First-principles data

Sc₈AlInBi₂N₄ (Imm2) was studied in r2SCAN, where its volume equals 17.2 Å³ per atom.
Pt2Pb3Se3Te2 (R-3m) was studied in PET-OMat-S (machine-learned potential), where its volume equals 26.1 Å³ per atom.
Si6H18F2N2Pd (C2/m) was studied in r²SCAN+rVV10, where its volume equals 11.4 Å³ per atom.
Within r2SCAN, Ir₃AgCu₂ (P3m1) (+1% equibiaxial strain in (101̄0), other strain components zero) is found to have a density of states within about 0.2 eV of the Fermi level of 0.809 states/eV per atom, an energy relative to the unstrained cell of 4.262 meV/atom and a mean in-plane stress, positive in tension of 4.959 GPa.
Zn₄STe₃ (P4̄3m) was studied in HSE06, where its theoretical smallest direct gap equals 2.019 eV and its hole mass (harmonic mean over directions) equals 0.260 m_e.
Within PBEsol, Zr₃Ta₄C₇ (R3m) is found to have a density of states within about 0.4 eV of the Fermi level of 0.278 states/eV per atom.
C₁₁H₁₇NO₃ (P1) was studied in HSE06+D3, where its theoretical smallest direct gap equals 5.889 eV.
TiNb₂Mn₃ (P4/mmm) (uniaxial strain ε = +3.6% along [001]) was studied in PBEsol+DMFT, where its largest lasting moment of a d shell in the paramagnet equals 0.293 μB, its largest instantaneous moment of a d shell equals 1.921 μB and its mass enhancement of the quasiparticles equals 1.389.
Ge₆Si₃C (R3m) was studied in PET-MAD-S 1.6 (machine-learned potential), where its bulk modulus equals 84 GPa.
TaPt₆Pb (P4/mmm) was studied in optB88-vdW, where its volume equals 17.0 Å³ per atom.
Within PBEsol, Co₂PdSe₄ (P1̄) (P1̄ atomic arrangement) is found to have a theoretical band gap of 0.00 eV.
Within LDA, Nb2Al (I4/mmm) (remark: doubtful: it includes the strain energy of another functional's geometry) is found to have a formation energy of -0.14 eV per atom.
pyrite-type iridium dioxide was studied in rSCAN, where its density of states within about 0.4 eV of the Fermi level equals 0.620 states/eV per atom.
Within PBEsol0, AuZnInSe₃ (Cm) is found to have a theoretical band gap of 0.67 eV.
Within mBEEF, Rb₂LiI₃Br₆ (C2/m) is found to have a mean electron effective mass of 1.05 electron masses.
Within r2SCAN, Rb2PbSe2O8 (R-3m) is found to have a formation energy of -1.36 eV per atom.
In₉GaPb₂ (P4/mmm) was studied in LDA (remark: doubtful: it includes the strain energy of another functional's geometry), where its formation energy equals 0.02 eV per atom.
NaRhF₆ (R3̄) was studied in PBEsol (remark: doubtful: the cell may not be fully relaxed), where its volume equals 14.7 Å³ per atom.
Cd₅Zn₂Se₂Te₅ (R3m) was studied in SevenNet-0 (machine-learned potential), where its elastic constant C44 equals 10.00 GPa, its Poisson's ratio (Hill average) equals 0.370, its longitudinal speed of sound in a polycrystal equals 3.076 km/s, its transverse speed of sound in a polycrystal equals 1.397 km/s and its elastic Debye temperature equals 147.0 K.
MgScNO (Pbcm) was studied in DD-r²SCANH, where its theoretical smallest direct gap equals 3.366 eV.
Within PBEsol, In₃AlN₂As₂ (Cm) is found to have a density of states within about 0.2 eV of the Fermi level of 0.149 states/eV per atom.
TaNbAs2 (Imm2) (+2.4% biaxial strain in the (001) plane, other dimensions held) was studied in mBJ, where its theoretical band gap equals 0.00 eV.
Within r²SCAN+SOC, zirconium disilicide (ZrSi₂) (P6₂22) is found to have a volume of 16.6 Å³ per atom. In experiments on ZrSi2 (Cmcm), the volume is 16.79 Å³/atom (diffraction).
vanadium(IV) oxide (VO₂) (Fmm2) (lattice parameters set to TaO₂ values) was studied in r²SCAN+D3(BJ), where its mean distance to the nearest neighbour equals 2.019 Å and its mean distance from the V site to its 6 nearest neighbours equals 2.028 Å.
Within BEEF-vdW, U₂Fe₃Sn (P6₃/mmc) (remark: doubtful: it includes the strain energy of another functional's geometry) is found to have a formation energy of -0.04 eV per atom.
Within r2SCAN, Al5N2P2Sb (R3m) is found to have a density of 3.332 g/cm³, a mean distance to the nearest neighbour of 2.118 Å, a lattice constant a of 3.586 Å, a lattice constant c of 46.53 Å and a mean distance from the Al site to its first shell of neighbours of 2.154 Å.
Ta₂Mn (I4/mmm) was studied in PET-OMat-S (machine-learned potential), where its volume equals 15.7 Å³ per atom.
Within PET-OMat-S (machine-learned potential), Hg₄P₆N₁₂S (I4̄3m) is found to have a formation energy of -0.19 eV per atom.
PdGeS (Pca2₁) (+1.5% isotropic strain within the (010) plane) was studied in mBJ, where its theoretical smallest direct gap equals 0.621 eV.
Nb₃Ru (Pm3̄n) was studied in r2SCAN, where its density of states within about 0.2 eV of the Fermi level equals 0.667 states/eV per atom.
Within HSE06, Zn₅CdSiO₈ (Immm) is found to have a volume of 10.6 Å³ per atom.
Within PBEsol, WRuIr₂O₈ (Cmm2) (uniaxial strain ε = +2% along [100]) is found to have a theoretical band gap of 0.00 eV.